Computed values

Q: What does SevenNet-0 (machine-learned potential) give for InAl2As2P [P3m1]?
A: The formation energy from the elements is -0.41 eV per atom.

Q: What does HSE give for NbHfTaC3 [Imm2]?
A: The density of states within about 0.2 eV of the Fermi energy is 0.240 states/eV per atom.

Q: What does SevenNet-0 (machine-learned potential) give for PtZn2In [I-4m2]?
A: The formation energy from the elements is -0.26 eV per atom.

Q: What does DD-RSH-CAM+SOC give for Ga2SeS [R3m] (+1% uniaxial strain along [1-100])?
A: The calculated E_g (direct) is 2.305 eV.

Task: estimate the HSE result for Ti2TaGe2Si4 [C222].
Answer: volume 14.6 Å³/atom

Task: estimate the DD-r2SCANH+SOC result for PtS6F2 [C2/m].
Answer: calculated VBM–CBM gap 3.00 eV

Q: What does LDA give for ScAuO2 [R-3m]?
A: The calculated E_g (direct) is 1.656 eV.

As measured, Na3Sb (P63/mmc) at ambient pressure has a volume of 29.48 Å³/atom (diffraction).
Q: What does WC give for hexagonal Na3Sb [P63/mmc] (at 2 GPa)?
A: The volume is 26.8 Å³/atom.

Q: What does r²SCAN give for K4InI3Br2 [C2/m] (+1% uniaxial strain along [010])?
A: The longest In bond length in the first coordination shell is 3.486 angstrom and the average lateral strain is -0.106 %.

Task: estimate the GGA-PBEsol result for CsRb2As [Fm-3m] (remark: doubtful).
Answer: ⟨ε_∞⟩ 7.985 and n_∞ (orientational average) 2.826

Q: What does PET-OMAD-S (machine-learned potential) give for Na2BaP2 [I4/mmm]?
A: The shear modulus (VRH average) is 24.62 GPa, the E_VRH is 59.36 GPa, the C11 is 68.72 GPa, the C12 is 20.41 GPa, the C13 is 17.17 GPa and the C33 is 57.07 GPa.

Q: What does PET-OMat-S (machine-learned potential) give for MgCdZn3S5 [R3m] (-2% biaxial strain in the (0001) plane)?
A: The E(ε) − E(0) is 6.678 meV atom⁻¹ and the mean in-plane normal stress in the tension-positive convention is -2.504 GPa.